Computed values

DFT-PBEsol gives MnAu₂Sn (Fm3̄m) (+1.5% uniaxial strain along [111], other dimensions held) a computed E_gap of 0.00 eV.
HISS gives Ge₃STe₂ (Cm) a computed E_gap of 0.82 eV.
DFT (r2SCAN) gives Ga₂Al₂BAs₅ (R3m) (-3.6% uniaxial strain along [0001]) a computed E_gap of 0.37 eV.
hybrid DFT (HSE06) predicts that SbSO (I4/mmm) (on the lattice of SbSeO) has a computed E_gap of 0.85 eV.
r2SCANh predicts that Al₇P₆Sb (Cm) has a computed E_gap of 1.32 eV.
HSEsol gives TaFeTe2 (P3m1) (spins up-up-down) a computed E_gap of 0.00 eV.
MS-PBEl predicts that Pb3Ge2O7 (R-3c) (on the lattice of Pb3Si2O7) has a computed E_gap of 1.99 eV.
AM05 gives WIrCu₄ (F4̄3m) a computed E_gap of 0.00 eV.
DFT-PBEsol predicts that CaYZn₂Ga₂ (P3̄m1) (+2% biaxial strain in the (0001) plane, other dimensions held) has a computed E_gap of 0.00 eV.
DFT (LDA) predicts that C12H18Cd2Cl4N6Se2 (P-1) has a computed E_gap of 2.56 eV.
DFT (LDA) gives ordered Ta₀.₅Nb₀.₅C (C2/m) a computed E_gap of 0.00 eV.
hybrid DFT (HSE06) gives W (Fd3̄m) (+0.75% biaxial strain in the (001) plane) a computed E_gap of 0.00 eV. As measured, unstrained W (Im-3m) has a band gap of 0 eV (a metal, no gap).
DFT (LDA) gives PdNiGe (P4/nmm) a computed E_gap of 0.00 eV.
vdW-DF gives HfZrPt₂AlBi (I4̄) (+2% uniaxial strain along [001], other dimensions held) a computed E_gap of 0.89 eV.
hybrid DFT (HSE06) predicts that CuCdHgGaSe₄ (I4̄) has a computed E_gap of 0.90 eV.
hybrid DFT (HSE06) predicts that ordered Zr₀.₇₅Ti₀.₂₅S₂ (P4̄3m) has a computed E_gap of 1.51 eV.